First-principles data

* Mg2ZnO3 in P-6m2, Cu substituting for Mg (site 2 of 3), 25% Cu: HSE06 calculated gap between filled and empty levels 1.631 eV, net spin moment of the cell 1 μB, largest spin moment on one atom 0.750 μB
* Al5In2AsSb4P2 in Cm: PBEsol density 4.383 g/cm³, mean distance to the nearest neighbour 2.523 Å, lattice constant a 18.39 Å, lattice constant b 4.228 Å, lattice constant c 10.38 Å, β of the conventional cell 111.9 °
* zinc-blende AlN: PBEsol volume 10.5 Å³ per atom; vs experiment: AlN (P63mc): volume 10.43 Å³/atom (diffraction)
* PbCdI4 in P2/m: PBE+D3(BJ) shear modulus (Hill average) 7.51 GPa, Young's modulus (Hill average) 19.38 GPa, Poisson's ratio (Hill average) 0.290
* NbTi2N3 in P-1: WC density of states within about 0.4 eV of the Fermi level 0.412 states/eV per atom
* CdMgSTe in P3m1, (11-20) surface, 8.6 Å film: HSE06@PBE calculated band gap 2.69 eV
* AuCd-type IrMo: r2SCAN+rVV10 density of states within about 0.2 eV of the Fermi level 0.657 states/eV per atom, mean Fermi velocity 5.614 10⁵ m/s
* ordered Mg0.5Cd0.5S in R3m, (11-20) surface, 8.1 Å thick film: r2SCAN+D4 ionization energy 6.54 eV
* ordered Ga0.8Al0.2As in Cm, (010) surface, 4.0 Å thick film: LDA ionization energy 5.50 eV
* ordered Al0.75Ga0.25As in P-43m: PBEsol transverse speed of sound in a polycrystal 3.135 km/s, elastic Debye temperature 365.6 K
* SnVSe4 in P2/m: r²SCAN magnetic moment 0.18 μB per atom
* Si2CGe in P63mc, (11-20) surface, 5.1 Å thick film: optB88-vdW work function 4.79 eV
* C15 Ir2Y in Fd-3m, Pd replacing Ir, 1 of 16 replaced: PBEsol density of states within about 0.4 eV of the Fermi level 0.694 states/eV per atom
* ReMoS2Se2 in Cm, 2D sheet, 2 ML: r²SCAN (remark: doubtful) work function 4.66 eV
* HP3-SiS2, (110) surface, 7.6 Å thick film: PBE calculated smallest direct gap 2.367 eV
* ordered PbTe0.5S0.5 in P4/mmm, (110) surface, 12.6 Å thick film: TPSS ionization energy 4.56 eV
* IrTi3Si4 in Pm, neutral Ti vacancy (site 2 of 3), 32-atom cell, chemical potentials of the pure elements: r²SCAN formation energy 1.56 eV
* VCrO2Cl2, sheet: PBE mean in-plane Young's modulus of the sheet 102.0 N/m, largest spin moment on one atom 2.442 μB, energy of mixing from CrOCl and VOCl as such sheets 7.352 meV/atom
* rhombohedral BiFeO3 in R3c: CHGNet 0.3.0 (machine-learned potential) (remark: not the ground state) volume 12.8 Å³ per atom; vs experiment: volume 12.48 Å³/atom (diffraction)
* Ta2O5 in Pbam: r²SCAN (remark: doubtful: it includes the strain energy of another functional's geometry) formation energy -3.00 eV per atom; vs experiment: Ta2O5 (phase not stated): formation enthalpy -486 kcal/mol (298 K)
* ordered PbSe0.5Te0.5 in R-3m, (11-20) surface, 6.6 Å thick film: LDA mean distance to the nearest neighbour 2.985 Å, distance between the film's outermost nuclei 4.465 Å, shortest distance between two atoms 2.925 Å
* Ir3Mo in Pm-3m, (111) surface, 11.1 Å thick film: PBEsol work function 5.44 eV
* GaAlIn2P4 in Cm, (010) surface, 8.1 Å thick film: PBE0@PBE ionization energy 6.18 eV
* MoTe2, Se replacing Te in a sheet, 1 of 24 replaced: PBEsol lattice constant a 3.482 Å, height between the outermost atoms 3.704 Å, mean distance from the doped site to its 3 nearest neighbours 2.523 Å, change in area per atom -0.571 %